GGA-PBEsol gives a Ga dopant on a Si site (Ga_Si) (next to 2 C) in Si3C [P-4m2] (+1.2% biaxial strain in the (001) plane, 1/24 doping) an a-axis lattice constant of 3.454 Å, a unit-cell parameter c of 5.011 Å, an average distance from the impurity site to the 2 nearest atoms of 2.102 Å and a relative change in volume per atom of 0.997 %.
r²SCAN predicts that orthorhombic calcium dichloride(010) [Pnnm] (film thickness 16.2 Å) has a mean nearest-neighbor separation of 2.716 Å, a slab thickness d between the centres of the outermost atoms of 15.33 Å and a min. internuclear distance of 2.657 Å.
PBE0@PBE predicts that WSSe [P-6m2] has a computed width of the largest electronic gap close to EF of 1.836 eV and a computed gap between the highest occupied and lowest unoccupied levels of 1.836 eV. In experiments on WSSe (P3m1), the optical gap is 1.84 eV (film, 1 layer, photoluminescence band centre).
DFT-LDA gives an ultrathin sheet of diantimony triselenide [Pnma] (1-layer slab) a CBM depth below vacuum of 4.60 eV. In the lab, Sb2Se3 (Pnma) shows an electron affinity of 4.15 eV.
PBE0@PBE gives an ultrathin sheet of Bi2Sb2SeTe5 a computed width of the largest electronic gap close to EF of 1.577 eV and a computed gap between the highest occupied and lowest unoccupied levels of 1.577 eV.
TPSS predicts that a Cd dopant on an Al site (Cd_Al) in InGaAlN3 [P3m1] (1 out of 4) (remark: doubtful: the moment doesn't fit the electron count, so bands are partly filled on this k-mesh) has a total magnetic moment per cell of 0.772 μ_B and a maximum atom-resolved spin moment of 0.113 μ_B.
GGA-PBEsol predicts that a neutral missing Sb atom (v_Sb) in GST-124 [R-3m] (28-atom simulation cell) has a mean radial displacement of the defect's first coordination shell (positive outward) of -0.166 Å and a maximum displacement of a host atom from its unrelaxed position of 0.239 Å.
PET-OMAD-S (machine-learned potential) gives an ultrathin sheet of Hf4P2Se3SCl2 an E_mix (reference: Hf2PS2Cl and Hf2PSe2Cl sheets of the same type) of 3.973 meV per atom.